Computed values

With LDA, we obtain for Sc2Y (P6/mmm) a formation energy from the elements of 0.1 eV/atom. With r²SCAN, we obtain for rocksaline MgMoN2 (ε_biax = -3% in the (10-10) plane) a volume of 9 Å³/atom. Measurements on unstrained MgMoN2 (P63/mmc) find a volume of 9.68 Å³/atom (298 K, diffraction). Calculations on AgBC4P2N2 (Cmm2) with DD-PBE0 yield a theoretical bandgap energy of 5.5 eV. With HSE, we obtain for BeHg3TeS3 (R3m) (remark: without LO-TO splitting) a top zone-centre optical mode of 499 cm⁻¹. With PET-OMat-S (machine-learned potential), we obtain for Zr5Cd (Cmmm) a bulk elastic modulus of 81 GPa. With r²SCAN, we obtain for Cs2SnHgCl6 (R-3) a hole eff. mass (directional harmonic avg.) of 0.510 m0, a shear modulus (VRH average) of 9.01 GPa, an isotropic Young's modulus in the Voigt–Reuss–Hill (VRH) scheme of 24.54 GPa, an elastic stiffness c11 of 41.12 GPa and an elastic stiffness c12 of 25.03 GPa. With GGA-PBEsol, we obtain for Ag2PbO2 (C2/c) (ε_biax = -1.2% in the (010) plane) an energy difference ΔE with respect to the unstrained lattice of 1.371 meV/atom and an average in-plane stress (tensile positive) of -1.078 GPa. With HSE, we obtain for MoPtNi2 (I-4m2) a bulk elastic modulus of 275 GPa. Calculations on TiRh4Al3 (P4/mmm) with PET-OMat-S (machine-learned potential) yield a lowest ω_opt(Γ) (< 0 if imaginary) of 115.2 cm⁻¹. With r²SCAN, we obtain for CaPbSe2 (P4/mmm) a formation energy from the elements of -1.5 eV/atom. Calculations on Al3NPAs (P3m1) (+1% uniaxial deformation along [1-100]) with r²SCAN yield a mean lateral strain ε_lat of -0.313 %. With GGA-PBEsol, we obtain for TiW2NbSi4 (Pmm2) a formation energy from the elements of -0.3 eV/atom.